Calculated properties

Hf1 La2 O6 Sr1 in R-3 by r2SCAN+rVV10 → mean atomic volume 15.6 Å^3/atom
Al1 As5 Ga2 In2 in I-4m2 by PET-OMat-S (machine-learned potential) → arithmetic mean of the Voigt and Reuss shear moduli 31.24 GPa, E_Hill 78.94 GPa, C11 103.7 GPa, C12 21.98 GPa, C13 41.52 GPa, C33 83.40 GPa
Heusler HfCu2Al in Fm-3m by PBEsol → mean atomic volume 14.4 Å^3/atom
Na2TaNbO6 in Imm2 by HISS → calculated minimum direct energy gap 4.346 eV
Ga4 Lu1 Ti2 in I4/mmm by HSE06 → mean atomic volume 17.3 Å^3/atom
As1 Cl1 I2 Mg2 Zn1 in Pm by Hartree-Fock → calculated band gap E_g 8.58 eV
Ba1 O3 Pb2 in C2/c by AM05 → heat of formation -1.63 eV atom⁻¹
Cu3 Hg1 Pd2 in P4/mmm by PBEsol → lowest optical phonon frequency at Γ (imaginary shown as negative) 81.87 cm⁻¹
ordered In0.5Al1.5O3 in R-3 by AM05 → calculated minimum direct energy gap 3.700 eV
TaSn in I4/mmm by r2SCAN → density of states within about 0.4 eV of the Fermi energy 0.654 states/eV per atom, ω_max(Γ) of the simulation cell 191.7 cm⁻¹
N1 P3 Pt2 in P21 by MACE-MPA-0 (machine-learned potential) → mean atomic volume 14.5 Å^3/atom
wurtzite BeTe, +1.2% (0001) biaxial strain by r2SCAN → ε_⊥ (normal to the (0001) plane) -0.360 %
Al4 As1 N1 P2 in P-4m2 by LDA → C33 127.5 GPa, C44 64.38 GPa, Poisson's ratio (Voigt–Reuss–Hill average) 0.273, estimated Vickers hardness (empirical correlation) 8.052 GPa, speed of sound (longitudinal, polycrystalline) 7.445 km/s, transverse elastic wave velocity in the polycrystal 4.159 km/s
Mo1 P2 V1 in P-3m1 by PBEsol → density of states within about 0.2 eV of the Fermi energy 0.436 states/eV per atom, Fermi velocity averaged over the Fermi surface 4.009 10⁵ m/s, arithmetic mean of the Voigt and Reuss shear moduli 153.0 GPa, E_Hill 370.8 GPa, C11 329.0 GPa, C12 108.1 GPa
CuAu-ordered InCuS2 in P-4m2 by r2SCAN+D3(BJ) → conduction-band effective mass 0.08 m_0; vs lab value: InCuS2 (I-42d): electron mass 0.16 m_e
Ag3 Li1 Se4 Zr1 in P-43m by r2SCAN+SOC → harmonic mean of the directional hole effective masses 0.621 m_0
Br2 Ga1 I1 in P-1, at 2 gigapascals by HSE06+D3 → longest Ga–X distance (X = first-shell neighbor) 2.281 Å, change in cell volume -18.24 %
Cs1 I4 K2 Rb1 in P2/m, at 4 gigapascals by r2SCAN → longest Cs–X distance (X = first-shell neighbor) 3.571 Å, change in cell volume -19.11 %
F in R-3m, at 4.5 gigapascals by RS-DDH → calculated band gap E_g 8.76 eV
Hf1 Nb1 Se2 Te2 in P-3m1 by HSE06+D3(BJ) (remark: without LO-TO splitting) → maximum zone-center phonon frequency (no LO-TO splitting) 304 cm⁻¹
Ga2 In1 Sb3 in I-4m2, at 2 gigapascals by r2SCANh → calculated minimum direct energy gap 0.793 eV
As1 In3 S3 in Cm, +1.5% axial strain in the [001] direction by HSE06 → longest In–X distance (X = first-shell neighbor) 2.636 Å, mean transverse normal strain -0.282 %
S5 Se1 Sn3 in P3m1, +1.5% (0001) biaxial strain by HSE06+D3(BJ) → lowest optical phonon frequency at Γ (imaginary shown as negative) 27.21 cm⁻¹
Hf2 N2 Zr1 in R-3m by r2SCAN+rVV10 → density of states within about 0.2 eV of the Fermi energy 0.291 states/eV per atom
InGa3P2As2 in Cm by r2SCAN (remark: without LO-TO splitting) → maximum zone-center phonon frequency (no LO-TO splitting) 359 cm⁻¹
Ca1 Cu1 Pt1 Si2 in I-4m2 by r2SCAN → density of states within about 0.2 eV of the Fermi energy 0.420 states/eV per atom
Ge3Si in R3m, +2% biaxial strain in the (0001) plane, other dimensions held by r2SCAN → average nearest-neighbor distance 2.439 Å, distance from silicon to the closest atom in its first coordination shell 2.412 Å, longest Si–X distance (X = first-shell neighbor) 2.457 Å
C2 Hf4 S1 Zn1 in P-6m2 by PBEsol → C33 251.9 GPa, C44 64.66 GPa, Poisson's ratio (Voigt–Reuss–Hill average) 0.257, speed of sound (longitudinal, polycrystalline) 4.850 km/s, transverse elastic wave velocity in the polycrystal 2.772 km/s, θ_D from the mean sound velocity 369.8 K
L10 NbIr by MACE-MPA-0 (machine-learned potential) → mean atomic volume 16.2 Å^3/atom; vs lab value: volume 15.65 Å³/atom (diffraction)
half-Heusler HfIrSb in F-43m by AK13 (remark: doubtful) → average high-frequency dielectric constant 14.65, static refractive index n(0) averaged over directions 3.828
MgCu2Ga in P4/mmm, +3.6% shear strain between [100] and [001] by LDA → density of states within about 0.2 eV of the Fermi energy 0.276 states/eV per atom, Fermi velocity averaged over the Fermi surface 10.69 10⁵ m/s
B1 In2 La1 Rh2 in P4/mmm, in the unit cell of LaCo2In2B by PET-OMat-S (machine-learned potential) (remark: without LO-TO splitting) → maximum zone-center phonon frequency (no LO-TO splitting) 540 cm⁻¹